Computed values

Calculations on NbNiSi in F-43m, #216 (-2.25% equibiaxial strain in (111)) with DFT-PBEsol yield an electronic density of states near the Fermi level (within about 0.2 eV) of 0.915 states/eV per atom, an average vF of 3.117 10⁵ m/s, an E(ε) − E(0) of 14.25 meV per atom and a direction-averaged in-plane stress σip (positive for tension) of -6.684 GPa.
Calculations on Ba3WS6 in Fm-3m, #225 (at 3 GPa) with DFT-PBE yield a volume of 27.8 Å3/atom.
Calculations on Ti4Nb2CN in P-3m1, #164 with DFT (LDA) yield an electronic density of states near the Fermi level (within about 0.2 eV) of 0.938 states/eV per atom.
Experiment gives Cs2AgSbCl6 (Fm-3m) a volume of 30.32 Å³/atom (213 K, diffraction). Calculations on cesium silver antimony chloride (Cs2AgSbCl6) in P4/mmm, #123 (P4/mmm ordering, 67% unlike pairs) with DFT-PBEsol yield a volume of 29.7 Å3/atom.
Calculations on GaAlNAs in P3m1 (on the lattice of GaAlNP) with DFT-PBE yield an average nearest-neighbor distance ⟨dNN⟩ of 2.076 Å and an As-site bond length averaged over the 4 nearest neighbours of 2.328 Å.
With DFT (LDA), we obtain for ordered NaMg0.5Cd0.5 in P63/mmc, #194 (+1.5% uniaxial deformation along [1-100]) a volume of 25.9 Å3/atom.
With DFT-PBE, we obtain for ZrWGa6 in C2/m, #12 (-1% equibiaxial strain in (010)) a volume of 16.3 Å3/atom.
With PET-OMat-S (machine-learned potential), we obtain for 21R-silicon carbide (+1.5% uniaxial deformation along [0001]) an E(ε) − E(0) of 3.561 meV per atom and a uniaxial stress (tension positive) of 7.349 GPa.
Calculations on CrIr3Si4 in R3, #146 with DFT-PBEsol yield an electronic density of states near the Fermi level (within about 0.2 eV) of 0.645 states/eV per atom, a spin polarization P close to the Fermi level of 17.38 % and a largest single-site spin moment (m_max) of 0.392 μB.
With r²SCAN+D3(BJ), we obtain for Ga5NP3As in Imm2, #44 a formation energy per atom of -0.39 eV/atom.
With DFT-PBEsol, we obtain for Al2InGaO6 in P-6m2, #187 a volume of 11.1 Å3/atom.
With DFT-PBE, we obtain for SiGe2C in P-4m2 (+1% uniaxial strain along [100]) (remark: without LO-TO splitting) a highest-frequency Γ mode without LO–TO splitting of 549 1/cm.
Calculations on alpha-calcium fluoride (-0.5% equibiaxial strain in (001)) with DFT-PBE (remark: doubtful) yield a hole conductivity effective mass (directional harmonic mean) of 2.017 m0.
Calculations on BaPd2P2 in P4/mmm, #123 with PET-OMat-S (machine-learned potential) yield a volume of 21.3 Å3/atom.
With LAK, we obtain for ordered MnSe0.25Te0.75 in P4mm, #99 (remark: not the ground state; doubtful: it includes the strain energy of another functional's geometry) a formation energy per atom of 0.15 eV/atom.
With DFT-PBEsol, we obtain for a sheet of W2ReMoO8 (-0.75% biaxial strain in its plane) an electronic density of states near the Fermi level (within about 0.2 eV) of 0.383 states/eV per atom, an E(ε) − E(0) of 2.708 meV per atom and an average in-plane stress (tensile positive) of -2.353 N/m.